Computed values

r²SCAN gives Y3LuB4 (Cm) (+0.8% biaxial strain in the (001) plane) an a-axis lattice constant of 7.122 Å, a lattice constant b of 6.417 Å, a cell parameter along the c axis of 6.617 Å, a ρ of 5.529 g/cm3, an average nearest-neighbor distance of 2.157 Å and a minimum first-shell distance around Y of 2.611 Å. PBEsol predicts that TaRu2Al3 (P4mm) has a volume of 14 Å³/atom. r²SCAN+D3(BJ)-ATM gives KRb3BeP2 (R3m) (remark: doubtful) a harmonic average of the effective mass of holes over crystal directions of 2.261 mₑ. r²SCAN+D3(BJ) gives ordered Mg0.5Hg0.5S (P3m1) (+1.5% uniaxial strain along [1-100]) an E(ε) − E(0) of 0.795 meV/atom and a uniaxial stress σ (positive in tension) of 0.719 GPa. r²SCAN+D3(BJ)-ATM gives ScNbO4 (F-43m) a me* of 1.03 mₑ. optB88-vdW predicts that BaBiSe3 (Imma) has a volume of 33 Å³/atom. As measured, BaBiSe3 (P212121) has a volume of 30.14 Å³/atom (diffraction). PBEsol gives LiScNiPb (F-43m) a minimum optical phonon frequency ω_min at the Γ point (imaginary modes negative) of 151.6 1/cm and a Δn (ne − no) of 0.000. PBEsol gives LaNiO4 (P-1) (-1% uniaxial strain along [001]) a minimum optical phonon frequency ω_min at the Γ point (imaginary modes negative) of 98.90 1/cm. PET-OMat-S+D3(BJ) (machine-learned potential) predicts that CsKSe (F-43m) has a volume of 44 Å³/atom. HSE06 predicts that Ni2Cu3Al2 (C2/m) has an E_f of -0.3 eV/atom. r²SCAN predicts that SrPdRuGe2 (I-4m2) has a calculated E_gap of 0.0 eV. HSE06 predicts that Mg2CdZnSe2S2 (C2) has an E_f of -1.2 eV/atom. PET-MAD-S 1.6 (machine-learned potential) predicts that LaY2Sn (P4/mmm) has an elastic constant C11 of 51.59 GPa, an elastic constant C12 of 53.53 GPa, an elastic constant C13 of 35.94 GPa, an elastic constant C33 of 33.19 GPa and an elastic constant C44 of 39.76 GPa. PBEsol+D3(BJ) gives BeCd3S4 (P-43m) a volume of 21 Å³/atom. LDA gives Ca4ZnAg (I422) a calculated E_gap of 0.0 eV. HSE06 predicts that NbVMo2 (Fm-3m) has a volume of 15 Å³/atom.